DFT results

compound  space group  case  functional  result  observed
AgCu3 intermetallic  Imma  (110)-oriented surface, t_film = 7.9 Å  DFT (r2SCAN)  D(E) averaged from about 0.2 eV below to about 0.2 eV above E_F 0.317 states/eV per atom  -
lanthanum yttrium oxide  P-6m2  -  PBE0  theoretical band gap E_g 3.90 eV  -
D1a TiCu4  -  -  DFT-PBEsol  formation energy -0.10 eV/atom  TiCu4 (Pnma): formation enthalpy = -27.65 kJ/mol (calorimetry)
Cd4STe3  Pmm2  Br_S, on 1 of 4 sublattice sites  DFT (LDA)  substitutional energy 0.68 eV  -
Ag2Cu3 intermetallic  R-3m  (0001)-oriented surface, t_film = 10.7 Å  r2SCAN+SOC  electron work function 4.44 eV  -
HfFeB4 (hafnium iron boride)  Cmmm  neutral v_B (site 3 of 3), supercell size: 24 atoms, reference: pure elements  DFT-PBEsol  defect formation energy 1.97 eV  -
Sr2MnNi3Ge4 (strontium manganese nickel germanide)  C222  Fe_Ni (5-fold site), on 1 of 9 sublattice sites  DFT (r2SCAN)  substitutional energy 1.06 eV  -
Sc4C2SbTe  P-6m2  (11-20)-oriented surface, t_film = 8.6 Å  hybrid DFT (HSE06)  theoretical band gap E_g 0.00 eV  -
distrontium cuprate  Immm  Re_Sr, on 1 of 10 sublattice sites  DFT (r2SCAN)  substitutional energy 4.60 eV  -
SnAt2  P63mc  sheet, 2 layers  r2SCAN+rVV10  hole conductivity effective mass (directional harmonic mean) 1.026 m_0  -
KCdAs (potassium cadmium arsenide)  P4/nmm  -  hybrid DFT (HSE06)  theoretical band gap E_g 0.82 eV  -
MgZnSe2 (magnesium zinc selenide)  I-42d  In_Mg, on 1 of 8 sublattice sites  MACE-MPA-0 (machine-learned potential)  substitutional energy 1.75 eV  -